DFT results

We ran DFT (r2SCAN) on monoclinic K2IrO4 in C2/m and found that its volume is 15 Å³/atom. We ran hybrid DFT (HSE06) on cubic CsAcCl4 in Fd-3m and found that its volume is 35 Å³/atom. We ran hybrid DFT (HSE06) on tetragonal Rb4Mg4BiAs3 in I4mm and found that its volume is 31 Å³/atom. When Ti3MoWRh in I4/mmm is calculated with DFT (r2SCAN), the volume is 15 Å³/atom. When monoclinic CaSe2O5 in C2/c is calculated with hybrid DFT (HSE06), the volume is 17 Å³/atom. In the lab, CaSe2O5 (Pbca) shows a volume of 14.98 Å³/atom (diffraction). When Ir4Ru5 in I4/mmm is calculated with PET-OMat-S (machine-learned potential), the volume is 14 Å³/atom. When tetragonal Ba2UMnS2O4 in I4/mmm is calculated with SOGGA, the volume is 18 Å³/atom. When tetragonal ZrV2Ga4 in I4/mmm is calculated with PET-OMat-S (machine-learned potential), the volume is 16 Å³/atom. We ran DFT (r2SCAN) on tetragonal Sr4Ag4Te3SBr4 in I4mm and found that its volume is 28 Å³/atom. We ran DFT (PBEsol) on monoclinic SrTeSe in Cc and found that its volume is 32 Å³/atom. We ran PET-OMat-S (machine-learned potential) on tetragonal ErCu2Si2 in I4/mmm and found that its volume is 16 Å³/atom. When orthorhombic SrPb4Se5 in Immm is calculated with PET-OMAD-S (machine-learned potential), the volume is 29 Å³/atom.